r2SCAN gives monoclinic Mg2Cd4Se2S3Te (Cm) ([100], [010] shear strain component = +1.8%) a calculated energy band gap of 1.35 eV.

PBEsol predicts that monoclinic Pb6CdSnSe8 (P2/m) (-1% strain applied along the [100] axis) has an E_strained − E_unstrained of 0.427 meV per atom and a longitudinal stress in uniaxial tension (+) or compression (−) of -0.469 GPa.

r2SCAN predicts that cubic In2MnZnF6 (Fm-3m) (-3% strain applied along the [110] axis) has a calculated energy band gap of 2.46 eV.

When unstrained LaScO3 (Pnma) is measured, the band gap is 6.0 eV (onset of optical conductivity). WC gives orthorhombic lanthanum scandate (Imma) (at the lattice parameters of LaYO3) a calculated energy band gap of 3.47 eV.

r²SCAN+D4 gives monoclinic C2H6Zn (P2_1/c) an effective mass of electrons of 1.09 m0.

HSE06 gives orthorhombic Hf3TiCr2Si4 (Amm2) (+2% strain applied along the [100] axis) a volume of 15.6 Å³ per atom.

r2SCAN gives cubic In3S4 (Fd-3m) (+1% strain applied along the [001] axis) a ρ of 4.643 g/cm3, an average nearest-neighbor distance of 2.589 Å, a minimum first-shell coordination distance d_min of In of 2.556 Å, a longest center-to-vertex distance in the In coordination polyhedron of 2.685 Å and an avg. transverse strain εT of -0.413 %.

PBEsol predicts that AgCo4 (I4/m) has a volume of 11.6 Å³ per atom.

MACE-MPA-0 (machine-learned potential) gives tetragonal Sn3SiO8 (I-42m) a lowest zone-centre optic mode frequency (negative when imaginary) of -66.99 cm⁻¹.

PET-MAD-S 1.6+D3(BJ) (machine-learned potential) predicts that orthorhombic MgAg2SnTe4 (Ama2) has a volume of 33.0 Å³ per atom.

PET-MAD-S 1.6 (machine-learned potential) gives hexagonal Cs2AgAuS2 (P-6m2) (P-6m2 ordered phase, 50% dissimilar pairs) a volume of 29.2 Å³ per atom.

SG4 gives monoclinic ZrTi3O8 (Pm) (+2.4% axial strain along [010] at fixed cross-section) a direction-averaged hole mass mh (harmonic mean) of 1.587 m0, an E_strained − E_unstrained of 5.912 meV per atom and a longitudinal stress in uniaxial tension (+) or compression (−) of 6.877 GPa.